LaPt4In [F-43m], +1% biaxial strain in the (001) plane by rev-vdW-DF2 -> electronic density of states near the Fermi level (within about 0.2 eV) 0.464 states/eV per atom
ordered Ge0.875Si0.125 [R3], +0.75% shear strain between [0001] and [1-100] by GFN1-xTB (tight binding) -> electronic density of states near the Fermi level (within about 0.2 eV) 0.143 states/eV per atom, strain energy 0.153 meV per atom, shearing stress (τ) 0.297 GPa
Co2NiGe6 [P-3m1] by DFT (PBE) -> electronic density of states near the Fermi level (within about 0.2 eV) 0.359 states/eV per atom
AlB2P2As [P3m1] by DFT (PBEsol) -> electronic density of states near the Fermi level (within about 0.2 eV) 0.226 states/eV per atom
Co [Fm-3m], +1% biaxial strain in the (110) plane by DFT (PBEsol) -> electronic density of states near the Fermi level (within about 0.2 eV) 1.181 states/eV per atom, Fermi velocity averaged over the Fermi surface 3.726 10⁵ m/s, DOS spin polarization near E_F -73.55 %, maximum local spin moment 1.751 μB [measured: Co (cubic close-packed (fcc), nanocrystalline, Fm-3m): ordered moment = 1.8 μB (film, 21.6 nm, for Co, 300 K, SQUID magnetometry)]
ZrTl [P4/nmm] by rev-vdW-DF2 -> electronic density of states near the Fermi level (within about 0.2 eV) 1.177 states/eV per atom, Fermi velocity averaged over the Fermi surface 3.112 10⁵ m/s
Ta5Al2C3 [R-3m], at 4 GPa by r2SCAN meta-GGA -> electronic density of states near the Fermi level (within about 0.2 eV) 0.159 states/eV per atom
SnCd2S3 [I4/mmm] by r2SCAN meta-GGA (remark: doubtful) -> electronic density of states near the Fermi level (within about 0.2 eV) 0.102 states/eV per atom
HfPtSe4 [C2/m], -0.5% biaxial strain in the (100) plane by rev-vdW-DF2 -> electronic density of states near the Fermi level (within about 0.2 eV) 0.140 states/eV per atom, strain energy 0.447 meV per atom, mean in-plane stress σ_∥ (positive = tensile) -0.547 GPa
NiCu4Al2 [R3m], +1.5% biaxial strain in the (0001) plane by DFT (PBEsol) -> electronic density of states near the Fermi level (within about 0.2 eV) 0.392 states/eV per atom
GeSb2Te4 [R-3m], +1% biaxial strain in the (0001) plane, other dimensions held by DFT (PBEsol) (remark: doubtful) -> electronic density of states near the Fermi level (within about 0.2 eV) 0.328 states/eV per atom
NiTeSe [P3m1], +1% uniaxial strain along [0001] by r2SCAN meta-GGA -> electronic density of states near the Fermi level (within about 0.2 eV) 0.435 states/eV per atom, Fermi velocity averaged over the Fermi surface 5.537 10⁵ m/s
MoFe2B4 [Immm] by LDA (VWN) -> electronic density of states near the Fermi level (within about 0.2 eV) 0.569 states/eV per atom, DOS spin polarization near E_F -57.74 %, maximum local spin moment 0.660 μB
fcc Fe [Fm-3m] by DFT (PBEsol) (remark: not the ground state) -> electronic density of states near the Fermi level (within about 0.2 eV) 1.591 states/eV per atom, Fermi velocity averaged over the Fermi surface 3.693 10⁵ m/s, DOS spin polarization near E_F 5.28 %, maximum local spin moment 0.919 μB [measured: ordered moment = 0.7 μB (γ (fcc), for Fe, approximate, metastable γ-Fe at low temperature)]
W6PtAg [Pm-3] by revPBE -> electronic density of states near the Fermi level (within about 0.2 eV) 0.842 states/eV per atom
scandium monogermanide (ScGe) [Cmcm] by AM05 -> electronic density of states near the Fermi level (within about 0.2 eV) 0.514 states/eV per atom, Fermi velocity averaged over the Fermi surface 4.448 10⁵ m/s